Computed values

Within DFT-PBEsol, NbIrCu4 (space group F-43m, #216) is found to have a compression modulus of 228 GPa.
Within r²SCAN0, sodium indate (space group R3m, #160) is found to have a theoretical energy gap of 4.54 eV. As measured, NaInO2 (rhombohedral delafossite, R-3m) has a band gap of 3.9 eV (powder, diffuse reflectance spectroscopy).
Sr4Sc4In3Ga (space group I4mm, #107) was studied in PET-MAD-S 1.6 (machine-learned potential), where its Voigt–Reuss–Hill shear modulus equals 21.12 GPa, its VRH Young's modulus equals 53.30 GPa, its highest Γ-point phonon frequency of the simulation cell equals 236.5 cm⁻¹, its excess enthalpy over a mechanical mixture of P4/nmm SrScIn and P4/nmm SrScGa equals 11.03 meV/atom, its ν_VRH equals 0.262 and its polycrystalline longitudinal sound velocity equals 3.965 km/s.
LaAgMgAl4 (space group P4/mmm) (on the lattice of LaAgMgIn4) was studied in DFT (r2SCAN) (remark: without LO-TO splitting), where its highest optical phonon frequency at Γ equals 225 cm⁻¹.
Within r²SCAN+D3(BJ)-ATM, Fr2CsH3 (space group I4/mmm, #139) is found to have a theoretical minimum vertical band gap of 2.374 eV.
Within DFT-PBEsol, BaZn2Bi2 (space group Fmmm, #69) is found to have a near-Fermi-level density of states (DOS, window half-width ≈ 0.4 eV) of 0.270 states/eV per atom.
Within DFT-PBEsol, Cd3SSeTe (space group P3m1, #156) is found to have an atomic volume of 22.9 Å^3/atom.
Ga3BP3Sb (space group Amm2, #38) was studied in DFT (r2SCAN), where its highest Γ-point phonon frequency of the simulation cell equals 605.3 cm⁻¹.
Within DFT-PBEsol, YScAlN3 (space group C2/m, #12) is found to have a formation energy of -1.58 eV per atom.
Within DFT (LDA), RbCaSb (space group P4/nmm) is found to have an atomic volume of 37.6 Å^3/atom.
LiCuSc2Te4 (space group I-42m) was studied in DFT (LDA) (remark: without LO-TO splitting), where its highest optical phonon frequency at Γ equals 315 cm⁻¹.
YZn2Si2 (space group C2/m, #12) was studied in DFT (r2SCAN), where its atomic volume equals 17.3 Å^3/atom.
Within hybrid DFT (HSE06), TaMn4Os (space group F-43m, #216) is found to have a compression modulus of 306 GPa.
Within HSEsol, Nb4C2PS (space group P-6m2, #187) is found to have a theoretical energy gap of 0.00 eV.
cobalt phosphosulfide (space group Pmn2_1, #31) was studied in hybrid DFT (HSE06) (remark: without LO-TO splitting), where its highest optical phonon frequency at Γ equals 504 cm⁻¹.
Within DD-r²SCANH, Sn2S3Te (space group P-3m1, #164) (biaxial ε_∥ = +0.5%, (0001) plane) is found to have a theoretical minimum vertical band gap of 1.421 eV.
Co4Al3Ge (space group P4/mmm, #123) (biaxial ε_∥ = -3%, (001) plane) was studied in DFT (r2SCAN), where its total magnetic moment per atom equals 0.20 μ_B/atom.
Within DFT-PBEsol, Au2CrO2 (space group P-3m1, #164) is found to have a spin polarization near E_F of 85.70 % and a maximum spin magnetic moment on a single atom of 2.277 μ_B.
Within PET-MAD-S 1.6 (machine-learned potential), Nb3C2 (space group C2/m, #12) is found to have a Voigt–Reuss–Hill shear modulus of 108.3 GPa, a VRH Young's modulus of 279.0 GPa, a ν_VRH of 0.287, a polycrystalline longitudinal sound velocity of 6.912 km/s, a transverse sound velocity v_t of the polycrystalline aggregate of 3.775 km/s and a Debye temperature from elastic wave velocities of 530.0 K.
Within M06-2X, Mg2HgZnTeS3 (space group Cm, #8) is found to have a theoretical energy gap of 4.53 eV.
SrZn2P (space group I-4m2, #119) (fixed SrAu2P cell) was studied in SCAN+rVV10, where its near-Fermi-level density of states (DOS, window half-width ≈ 0.2 eV) equals 0.354 states/eV per atom and its ⟨v_F⟩ equals 5.739 10⁵ m/s.
Sr4As2HBr (space group R-3m, #166) was studied in TPSS, where its theoretical minimum vertical band gap equals 1.692 eV.
NaAlVO4 (space group I-4, #82) was studied in DFT (r2SCAN), where its total magnetic moment per atom equals 0.14 μ_B/atom.
TbTlSe2 (space group R-3m, #166) was studied in HISS, where its maximum spin magnetic moment on a single atom equals 6.008 μ_B.
Within PET-MAD-S 1.6 (machine-learned potential), InGaBP3 (space group Imm2, #44) is found to have a formation energy of -0.18 eV per atom.
Within hybrid DFT (HSE06), Ta5W (space group P4/mmm) is found to have an atomic volume of 17.7 Å^3/atom.
Within DFT-PBEsol, Mg3HgS4 (space group P-43m, #215) is found to have an atomic volume of 23.2 Å^3/atom.
Ti2Rh (space group Fd-3m) was studied in DFT-PBEsol (remark: without LO-TO splitting), where its highest optical phonon frequency at Γ equals 451 cm⁻¹.
GaAl2P2Sb (space group I-4m2) (at 2 GPa) was studied in PET-OMat-S (machine-learned potential), where its lattice thermal conductivity at 300 K, averaged over x, y and z equals 22.17 W/m·K, its 300 K lattice thermal conductivity (LTC) transverse to the c axis equals 26.12 W/m·K and its average κ_L at 300 K (isotopically pure) equals 22.68 W/m·K.
PdPt3Sn4 (space group Pm) was studied in revTPSS (remark: doubtful: it includes the strain energy of another functional's geometry), where its excess enthalpy over a mechanical mixture of Pnma PdSn and Pnma PtSn equals -7.066 meV/atom.
Within SevenNet-0 (machine-learned potential), TaCu3Al2 (space group P4/mmm, #123) (remark: doubtful: it relaxed to a cell whose proportions differ from the given one's by over 8%) is found to have a formation energy of -0.14 eV per atom.
CdZn4SSe4 (space group R3m, #160) was studied in DFT (r2SCAN), where its formation energy equals -0.83 eV per atom.